Formula; Space group; Theory; Result; measured
Sc2TiO5; Cmcm; r2SCAN; formation energy -3.7 eV per atom; -
potassium copper thorium telluride K2Cu2ThTe4; C2/m, no. 12; r2SCAN; "density 5.59 g/cm³; energy above competing phases 9 meV/atom; cohesive energy 3.75 eV/atom"; -
lutetium copper silicide LuCuSi; P6_3/mmc, no. 194; r2SCAN; volume 17 Å³ per atom; volume = 17.33 Å³/atom (diffraction)
Cu2GaBSe4; I-4; r2SCAN; formation energy -0.4 eV per atom; -